When CoFe (Pm-3m) is measured, the ordered moment is 2.9 μB (for Fe). DFT-PBE gives B2 CoFe (Pm-3m) a mean magnitude of the group velocity on the Fermi surface of 3.432 10⁵ m/s, a spin polarization near the Fermi level of -61.56 %, a largest single-site spin moment (m_max) of 2.771 Bohr magnetons, a directionally averaged bare plasma frequency of 6.382 eV and a direction-averaged resistivity scaling figure of merit (ρ0λ) of 7.587 10⁻¹⁶ Ω m².
As measured, unstrained SnCa2O4 (Pbam) has a band gap of 5.05 eV. HSE06@PBE gives SnCa2O4 (Pbam) (+3.6% shear strain between [100] and [010]) a theoretical electronic band gap of 4.45 eV.
Measurements on Ni (Fm-3m) find an ordered moment of 0.62 μB (for Ni, neutron scattering). DFT-PBEsol gives hcp Ni (P63/mmc) a density of states N(E) averaged over approximately EF ± 0.2 eV of 1.930 states/eV per atom, a spin polarization near the Fermi level of -83.33 % and a largest single-site spin moment (m_max) of 0.691 Bohr magnetons.
PET-OMat-S (machine-learned potential) gives Ag6TeSe5 (P3m1) (+0.75% uniaxial strain along [0001]) a V/N of 27.0 Å^3/atom.
rSCAN gives ordered Si0.5Ge0.25Sn0.25 (Cm) (+5.4% shear strain between [010] and [100]) a density of states N(E) averaged over approximately EF ± 0.4 eV of 0.098 states/eV per atom.
DFT-PBEsol predicts that Al4Rh (I4/m) (on the lattice of CoAl4) has a density of states N(E) averaged over approximately EF ± 0.2 eV of 0.322 states/eV per atom.
Experimentally, ZrBaO3 (Pm-3m) has a density of 6.26 g/cm³ (cubic, theoretical density) and a = 4.185 Å (cubic). DFT-r2SCAN gives cubic perovskite ZrBaO3 a density of 6.170 g/cm³, an avg. NN distance rNN of 2.277 angstrom, a lattice parameter along the a axis of 4.206 angstrom and a mean distance between the zirconium site and the 6 closest atoms of 2.103 angstrom.
MACE-MPA-0 (machine-learned potential) gives Ru2MoZrN2 (P4mm) a V/N of 13.0 Å^3/atom.
revPBE+D3(BJ) gives Ba2Ag2CS (P-6m2) (remark: doubtful) a density of states N(E) averaged over approximately EF ± 0.2 eV of 0.116 states/eV per atom.
PBE+D4 predicts that C15 Al2Ca (at 2 GPa) has a lowest optical phonon frequency at Γ (imaginary shown as negative) of 186.3 cm-1.
DFT-PBE predicts that CaZrC4 (P-1) (+2.4% biaxial strain in the (001) plane) has a V/N of 13.5 Å^3/atom.
DFT (LDA) predicts that ordered Pt2In0.5Ga0.5 (P-6m2) has a density of states N(E) averaged over approximately EF ± 0.2 eV of 0.289 states/eV per atom.